Calculations on Sc5Sn3 (P63/mcm) with revPBE yield a net moment of 0.00 μB per atom. Calculations on alpha-USi2 with B3LYP yield a net moment of 0.84 μB per atom. With HSEsol, we obtain for EuBiW2O9 (Pnma) a net moment of 0.46 μB per atom. With r2SCAN+D3, we obtain for pyrochlore Yb2Ti2O7 a net moment of 0.18 μB per atom. Calculations on LuCo3B2 (P6/mmm) with DFT-PBE yield a net moment of 0.00 μB per atom. Calculations on Ni3TeO6 (R3) with r2SCANh (remark: in its own antiferromagnetic order) yield a net moment of 0.00 μB per atom. Calculations on D8m Cr5Si3 with rev-vdW-DF2 yield a net moment of 0.00 μB per atom. With DFT-PBE, we obtain for CeRh3 (Pm-3m) a net moment of 0.00 μB per atom. With DFT (r2SCAN), we obtain for EuIr2Si2 (I4/mmm) a net moment of 1.36 μB per atom. Calculations on Eu (Im-3m) with revPBE (remark: in its own antiferromagnetic order) yield a net moment of 0.00 μB per atom. With r2SCAN0, we obtain for NiSO4·H2O (C2/c) (remark: in its own antiferromagnetic order) a net moment of 0.00 μB per atom. With revPBE, we obtain for β-FeSe (P4/nmm) (remark: in its own antiferromagnetic order) a net moment of 0.00 μB per atom. Calculations on KFeO2 (Pbca) with vdW-DF2 (remark: in its own antiferromagnetic order) yield a net moment of 0.00 μB per atom. With DFT-PBE, we obtain for awaruite (FeNi3) a net moment of 1.21 μB per atom. When it is measured, the saturation moment per atom is 1.183 μB (magnetic induction). With vdW-DF-cx, we obtain for LiCrGe2O6 (P21/c) (remark: in its own antiferromagnetic order) a net moment of 0.00 μB per atom. With revPBE+D3, we obtain for EuIG (Eu3Fe5O12) a net moment of 0.65 μB per atom. Measurements on it find a saturation moment per atom of 0.139 μB (garnet, 0 K).